Computed values

| Compound | Space group | System | Functional | Remark | Result | experiment |
|---|---|---|---|---|---|---|
| cubic ruthenium diselenide (RuSe2) | Pa-3 | - | PBE0 | - | theoretical band gap Eg 1.9 eV | band gap 0.9 eV |
| cubic RuCo3Si8 | Pm-3m | - | PBEsol | doubtful: it includes the strain energy of another functional's geometry | ΔEf -0.5 eV per atom | - |
| Fe2O3 | R-3c | - | rigid-ion Morse (force field) | - | atomic volume 10 Å³ per atom | volume 10.06 Å³/atom (diffraction) |
| (11-20)-oriented rhombohedral InBAs2 surface | R3m | 7.5 Å film | revPBE+D3(BJ) | - | ionisation energy 4.5 eV | - |
| orthorhombic zirconia (ZrO2) | Pnma | (001) facet, 9.7 Å film | PBEsol | - | average nearest-neighbor distance 1.990 Å; z_max − z_min of the slab's atomic positions 8.168 Å; shortest interatomic contact 1.938 Å | - |
| tetragonal In3AlNi2Co2 | I4mm | - | revPBE | - | net spin moment 0.2 μB per atom | - |
| tetragonal InNa3 | I4/mmm | neutral missing In atom, 32-atom cell | LDA | - | near-Fermi-level density of states (DOS, window half-width ≈ 0.4 eV) 0.487 states/eV per atom | - |
| Ge3Si3N8 | Cc | Ga substituting for Ge (site 1 of 3), 1 in 6 | PBEsol+D3(BJ) | doubtful: it includes the strain energy of another functional's geometry | substitution energy E_sub 1.3 eV | - |
| tetragonal ZnMg5O6 | P-4m2 | - | PBE+D3(BJ) | - | mixing enthalpy with respect to Pm-3n MgO and Pm-3n ZnO -3.538 meV atom⁻¹ | - |
| trigonal HfSeTe | P3m1 | isolated sheet, 2 layers | PW91 | - | near-Fermi-level density of states (DOS, window half-width ≈ 0.2 eV) 0.214 states/eV per atom | - |
| monoclinic Al4AsPSb2 | Pm | - | PBE | - | ΔEf -0.3 eV per atom | - |
| tetragonal Pt2Ti2SiGe | P-4m2 | neutral missing Pt atom (next to 4 Ge and 4 Ti), 24-atom cell | LDA | - | mean radial displacement of the defect's first coordination shell (positive outward) -0.159 Å; max. displacement of host atoms 0.255 Å | - |
| monoclinic NiPdSi2 | P21 | - | LDA | - | atomic volume 12 Å³ per atom | - |
| InTiAs2 | P3m1 | - | PET-OMat-S (machine-learned potential) | - | atomic volume 27 Å³ per atom | - |
| monoclinic PbSrS2O6 | Pm | - | PBE | - | effective mass of electrons 1.16 m_e | - |
| InGaPAs | - | (11-20) film, about 8 Å thick (on the ordered crystal's own axes), with N for the outermost As | HSE06@PBE | - | theoretical smallest direct gap 1.682 eV | - |